At the DFT (r2SCAN) level, LiTi<sub>2</sub>Ta<sub>6</sub>Nb<sub>10</sub>C<sub>15</sub>S<sub>6</sub> [P31m] shows a flatness of the minimum-surface-energy crystal shape of 6.84, a mean specific surface energy of the Wulff polyhedron of 0.63 J/m2 and a formation energy at a particle size of 5 nm of -0.771 eV atom⁻¹. At the DFT (r2SCAN) level, the (1 0 3) surface of Li<sub>4</sub>SrO [Pmmm] shows a surface formation energy of 0.41 J/m2. At the DFT (PBEsol) level, Fe<sub>2</sub>GeO<sub>5</sub> [Pnma] shows a calculated band gap of 0.33 eV. According to a learned potential, on a structure that the potential relaxed and DFT didn't, K3SrTcSb3F24 [P1] has a MLIP-relaxed volume (no DFT relaxation) of 15.12 Å³ per atom, a formation energy from a machine-learning potential on its own relaxed structure without DFT relaxation of -2.786 eV atom⁻¹ and a MLP-predicted formation energy with respect to competing phases for a structure relaxed by the MLP only, without DFT of 21 meV atom⁻¹. According to DFT (r2SCAN), Mg<sub>3</sub>Al<sub>2</sub>O<sub>6</sub> [R-3m] has a formation energy per atom of -3.06 eV atom⁻¹. At the the study of a defect (r2SCAN+rVV10, against HSE06's band edges) level, interstitial H in BAs [P63mc] shows a mid-gap defect formation energy in the most favourable chemical-potential limit of 3.03 eV. At the DFT (r2SCAN) level, Li<sub>2</sub>FeCr<sub>3</sub>O<sub>8</sub> [C2/m] shows a modulus of rigidity of 68 GPa and a Young's modulus of 175 GPa. According to DFT (r2SCAN), Hf<sub>2</sub>WC<sub>3</sub> [C2/m] has a volume per atom of 11.6 Å³ per atom. According to DFT (r2SCAN), the (0 1 0) surface of CaCu<sub>2</sub>ZrO<sub>4</sub> [Pbcm] has a surface formation energy of 0.77 J/m2. In the lab, Ga0.5Al1.5O3 (alloy, R-3c) shows a band gap of 7.88 eV (film, XPS energy-loss onset). At the hybrid DFT (HSE06) level, ordered Ga<sub>0.5</sub>Al<sub>1.5</sub>O<sub>3</sub> [R-3] shows a calculated E<sub>g</sub> (direct) of 6.94 eV. At the DFT (r2SCAN) level, AgTi<sub>3</sub>S<sub>6</sub> [P-31m] shows a formation energy per atom of -1.35 eV atom⁻¹. According to r2SCAN+U, VSiO(PO<sub>4</sub>)<sub>2</sub> [P4/ncc] has a relative volume change on filling with lithium of 4.0 %, a V<sub>avg</sub> for Li intercalation of 1.81 V, an energy above competing phases after full Li insertion of 151 meV atom⁻¹, an incorporated Li content x (atoms/f.u.) of 1 and an avg. E<sub>bind</sub> per interstitial Li atom of 1.81 eV. According to DFT (r2SCAN), Ag<sub>2</sub>Te<sub>3</sub>O<sub>8</sub> [P2<sub>1</sub>/c] has a mass per unit volume of 6.01 g/cm^3, an energy above the convex hull of competing phases of 38 meV atom⁻¹ and an atomisation energy per atom of 3.54 eV atom⁻¹. At the DFT (r2SCAN) level, the (21-31) surface of Sc<sub>3</sub>AlO<sub>6</sub> [R-3] shows a r2SCAN E<sub>ads</sub>(H<sub>2</sub>, molecular) of -0.25 eV. According to DFT (r2SCAN), CaNi<sub>2</sub>Ga [Pmma] has a mass per unit volume of 5.71 g/cm^3, an energy above the convex hull of competing phases of 31 meV atom⁻¹, an atomisation energy per atom of 3.91 eV atom⁻¹ and a DOS at the Fermi level of 0.66 per eV per atom. At the a fit to the RPA's screening (on r2SCAN's bands) level, AlSi<sub>2</sub>C<sub>2</sub>N [P3m1] shows an inverse screening length of 1.41 Å⁻¹. According to DFT (r2SCAN), Na<sub>5</sub>TlCo<sub>2</sub>Hf<sub>2</sub>V<sub>6</sub>O<sub>24</sub> [C2] (remark: the magnetic order is undecided) has a magnetic moment of 0.15 μ_B/atom. At the DFT (r2SCAN) level, Sr<sub>3</sub>Ru<sub>4</sub>Sn<sub>13</sub> [Pm-3n] shows a formation energy per atom of -0.32 eV atom⁻¹. According to r2SCAN, against HSE06's band edges, N on O's site in KMg3Pd(AsO4)3 [C2/c] has an ionization energy of the deepest defect level, measured from the nearer band edge of 1.11 eV, an acceptor ionisation energy (E<sub>A</sub> − E<sub>V</sub>) of 1.11 eV and a classical energy barrier to non-radiative capture at the defect of 0.44 eV. According to r2SCAN+rVV10, a neutral Te vacancy in Sr5Bi2Te2 [R-3m] has a change in net magnetic moment per vacancy of 0.00 μB. At the the study of a defect (r2SCAN, against HSE06's band edges, with one trapped carrier's self-interaction removed) level, As on Se's site in Y2O2Se [P-3m1] shows a mid-gap defect formation energy in the most favourable chemical-potential limit of 0.55 eV. At the DFT (r2SCAN) level, MnCo6Ni6B [R-3] shows a volume per atom of 10.7 Å³ per atom. According to r2SCAN+U+rVV10, Ti<sub>4</sub>Ge<sub>7</sub>TcF<sub>32</sub> [Pm] has a volume per atom of 14.4 Å³ per atom. According to DFT (r2SCAN), Mo3CoGe8 [C2/m] (remark: the magnetic order is undecided) has a maximum magnetic moment on an individual atom of 1.48 μB, a J<sub>s</sub> of 0.00 T, a magnitude of the spin polarisation of the Fermi-level density of states of 0.00 % and an energy advantage of parallel spin alignment over the best alternative arrangement of -3 meV per magnetic atom.